## CaBa2N2 (I4/mmm, no. 139)
WC results
mean density of states in a window of roughly ±0.2 eV centred on EF: 0.856 states/eV per atom

## ZnSnSCl2 (Cmcm), -0.8% uniaxial strain along [001]
hybrid DFT (HSE06) results
theoretical electronic band gap: 3.1 eV

## Cr3Fe2O8 (R3m, no. 160)
DFT (PBEsol) results
mean density of states in a window of roughly ±0.4 eV centred on EF: 0.744 states/eV per atom
degree of spin polarisation around EF: 23.69 %
largest local spin magnetic moment μ_spin: 3.606 μ_B

## GdSb2O4Cl (P4/mmm, no. 123)
DFT (PBEsol) results
GH: 44.43 GPa
Hill Young's modulus EH: 113.6 GPa
C11: 190.0 GPa
C12: 100.9 GPa
C13: 36.45 GPa
C33: 104.2 GPa

## L12 Ir3Ti (Pm-3m, no. 221), at 2 GPa
WC results
mean density of states in a window of roughly ±0.2 eV centred on EF: 0.683 states/eV per atom
Fermi velocity averaged over the Fermi surface: 4.854 10⁵ m/s

## Ga5NiMg (P4/mmm, no. 123)
DFT (PBEsol) results
C33: 97.77 GPa
C44: 5.13 GPa
Voigt-Reuss-Hill Poisson ratio ν_VRH: 0.416

## TiCo2IrSi5 (P3m1), +0.5% biaxial strain in the (0001) plane
hybrid DFT (HSE06) results
mean density of states in a window of roughly ±0.2 eV centred on EF: 0.342 states/eV per atom

## argutite (GeO2), +1% uniaxial strain along [100]
DFT (PBEsol) results
V/N: 9 Å³ per atom
lab value: unstrained GeO2 (P42/mnm): volume = 9.22 Å³/atom (diffraction)